DFT results

[r2SCAN] rhombohedral ordered In0.25Al0.75As0.25Sb0.75 [R3m]: atomic volume = 29.0 Å^3/atom
[LDA] MgAg2Al2 [C2/m], +1.2% biaxial strain in the (001) plane: atomic volume = 16.7 Å^3/atom
[r2SCAN] orthorhombic Al1 Sc1 Zr2 [Pmm2]: atomic volume = 21.4 Å^3/atom
[PBEsol] Cs2KZrOBr5 [I4mm]: atomic volume = 34.3 Å^3/atom
[r2SCAN] orthorhombic Al1 Ga2 N2 P1 [Imm2]: atomic volume = 13.7 Å^3/atom
[GFN1-xTB (tight binding)] orthorhombic C1 Si1 [Imm2], -1.6% (100) biaxial strain: atomic volume = 11.3 Å^3/atom; vs observed: unstrained C1 Si1 (R3m): volume = 10.36 Å³/atom (diffraction)
[HSE06+D3(BJ)] In2Ga2STe3 [P3m1], -3% biaxial strain in the (0001) plane: atomic volume = 27.7 Å^3/atom
[HSE06] tetragonal Al1 Hg3 La1 [I4mm], +1% (001) biaxial strain: atomic volume = 24.4 Å^3/atom
[LDA] trigonal Cs1 F6 Hg1 Y1 [P312], -1% [0001] uniaxial strain: atomic volume = 20.3 Å^3/atom
[r2SCAN] GeS2 [P42/mnm]: atomic volume = 20.2 Å^3/atom; vs observed: GeS2 (I-42d): volume = 22.88 Å³/atom (diffraction)
[PBEsol] orthorhombic Ir1 Ru1 [Pmma]: atomic volume = 13.7 Å^3/atom
[CHGNet 0.3.0 (machine-learned potential)] orthorhombic Nb1 Pt2 [Immm] (remark: doubtful: it relaxed to a cell whose proportions differ from the given one's by over 8%): atomic volume = 16.3 Å^3/atom; vs observed: volume = 15.60 Å³/atom (diffraction)
[PBEsol] rhombohedral H2 Hf1 Se1 [R3m]: atomic volume = 11.7 Å^3/atom
[HSE06] tetragonal Cu1 Sc2 Si2 [P4/mbm]: atomic volume = 16.7 Å^3/atom
[PET-OMAD-S (machine-learned potential)] In2GaAlO6 [P-6m2], +0.8% biaxial strain in the (0001) plane: atomic volume = 11.4 Å^3/atom
[OFR2] WC-type MoP: atomic volume = 14.3 Å^3/atom; vs observed: volume = 14.35 Å³/atom (diffraction)